Computed values

compound, space group, system, experimental value, theory, remark, result
Zr5Si4, R-3m, "(0001) biaxial strain, ε∥ = +2.25%, ε⊥ = 0", -, r²SCAN, -, "density of states within about 0.2 eV of the Fermi level 0.351 states/eV per atom; mean in-plane stress, positive in tension 5.040 GPa"
NiIrPt4Al8, P2/m, -, -, PET-OMat-S (machine-learned potential), -, shear modulus (Hill average) 79.26 GPa; Young's modulus (Hill average) 203.8 GPa; Poisson's ratio (Hill average) 0.286; longitudinal speed of sound in a polycrystal 5.223 km/s; transverse speed of sound in a polycrystal 2.861 km/s; elastic Debye temperature 382.7 K
CH4N2O, P21212, at 0.5 GPa, -, rVV10, -, hole mass (harmonic mean over directions) 3.384 m_e
Fe2Co4AlIn, P4/nmm, -, -, SevenNet-l3i5 (machine-learned potential), -, formation energy -0.2 eV/atom
Sr2MgGa3, Cm, -, -, GGA-PBEsol, -, volume 25 Å³/atom
Co3Cu2Al, C2/m, -, -, SevenNet-0 (machine-learned potential), -, shear modulus (Hill average) 53.38 GPa; Young's modulus (Hill average) 144.1 GPa; Poisson's ratio (Hill average) 0.349; longitudinal speed of sound in a polycrystal 5.385 km/s; transverse speed of sound in a polycrystal 2.590 km/s; elastic Debye temperature 384.0 K
C6H7NSe3, P21/m, -, -, LDA, -, calculated band gap 0.9 eV
TiSe2, R-3m, -, TiSe2 (P-3m1): volume 21.80 Å³/atom (diffraction), rev-vdW-DF2, -, volume 22 Å³/atom
SnHg3Se4, I-42m, [100] axis strained uniaxially by +2%, -, WC, doubtful: the gap is so narrow that the bands may be crossed or inverted, calculated smallest direct gap 1.008 eV
C4H8N3O4P, P1, at 1.5 GPa, -, LDA, doubtful, electron effective mass 2.65 m_e
C18H14O2Se2, P-1, lattice parameters set to C18H14O2S2 values, -, HSE06+D3, -, mean distance to the nearest neighbour 1.171 Å; mean distance from the Se site to its 2 nearest neighbours 1.860 Å
MgY2Ni4Si3, P-4m2, +1.5% (110) biaxial strain, -, r²SCAN, -, volume 16 Å³/atom
Sc3FeSn, Pm-3m, -, -, RPA@r²SCAN, doubtful: it includes the strain energy of another functional's geometry, formation energy -0.1 eV/atom
Ba2IrCuAl4, Amm2, +2.4% (100) biaxial strain, -, MS-PBEl, -, density of states within about 0.2 eV of the Fermi level 0.549 states/eV per atom
SnGe3, R3m, under 0.5 GPa, -, GGA-PBEsol, -, density of states within about 0.2 eV of the Fermi level 0.062 states/eV per atom
LuInCl2Br4, C2, lattice parameters set to YLuCl2Br4 values, -, HSE06+D3, -, calculated band gap 4.0 eV
beta-dialuminium titanium pentaoxide, Cmcm, [001] axis strained uniaxially by +1%, -, HSE06, -, calculated smallest direct gap 4.991 eV
Ga2AlAs2P, P3m1, -, -, GAM, -, hole mass (harmonic mean over directions) 0.180 m_e; shear modulus (Hill average) 44.65 GPa; Young's modulus (Hill average) 108.4 GPa; elastic constant C11 129.3 GPa; elastic constant C12 37.70 GPa
Nb2MoO8, Cmm2, lattice parameters set to V2MoO8 values, -, HSE06, -, calculated band gap 2.8 eV
Mn4Co8Sn3Si, R-3m, -, -, PET-OMat-S (machine-learned potential), without LO-TO splitting, highest zone-center phonon 342 cm-1
TiMoN, I41md, [110] axis strained uniaxially by +1%, -, GGA-PBEsol, -, "density of states within about 0.2 eV of the Fermi level 0.819 states/eV per atom; energy relative to the unstrained cell 0.937 meV/atom; uniaxial stress, positive in tension 2.718 GPa"
Zr2CoNiPb2, P-4m2, -, -, HSE06, -, calculated band gap 0.0 eV
CdHgSSe, P3m1, -, -, LDA, -, volume 26 Å³/atom
SmTeF, P4/nmm, -, -, SevenNet-l3i5 (machine-learned potential), without LO-TO splitting, highest zone-center phonon 242 cm-1
fct CoPt, -, +1.5% (001) biaxial strain, unstrained CoPt (P4/mmm): magnetic anisotropy constant 4.9 MJ/m³, LDA, doubtful, magnetocrystalline anisotropy (positive for an easy axis) 0.821 meV/atom; magnetocrystalline anisotropy per volume (positive for an easy axis) 10.31 MJ/m³
TiWB2, Amm2, -, -, r²SCAN, -, volume 10 Å³/atom
GeSiC2, R3m, -, -, vdW-DF, -, calculated band gap 0.0 eV
cubic perovskite calcium ruthenium trioxide, -, -, -, GGA-PBEsol, doubtful, formation energy -1.8 eV/atom
nitronium nitrate (N2O5), P63/mmc, at 0.5 GPa, "N2O5 (P63/mmc) at ambient pressure: a = 5.41, c = 6.57 Å (213 K); N2O5 (solid, P63/mmc) at ambient pressure: density 2000 kg/m³ (298 K)", HSE06+D3, -, lattice constant a 5.428 Å; lattice constant c 6.430 Å; density 2.187 g/cm³; mean distance to the nearest neighbour 1.195 Å; shortest distance from N to its first shell of neighbours 1.122 Å; longest distance from N to its first shell of neighbours 1.250 Å
Mn3Co4Pb, P4/mmm, -, -, r²SCAN, -, density 9.764 g/cm³; mean distance to the nearest neighbour 2.515 Å; lattice constant a 5.866 Å; lattice constant c 3.004 Å; mean distance from the Pb site to its 8 nearest neighbours 2.656 Å
K2AgCuTe2, P-6m2, -, -, r²SCAN50, -, volume 30 Å³/atom
KClF6, R-3m, -, -, PET-MAD-S 1.6 (machine-learned potential), without LO-TO splitting, highest zone-center phonon 617 cm-1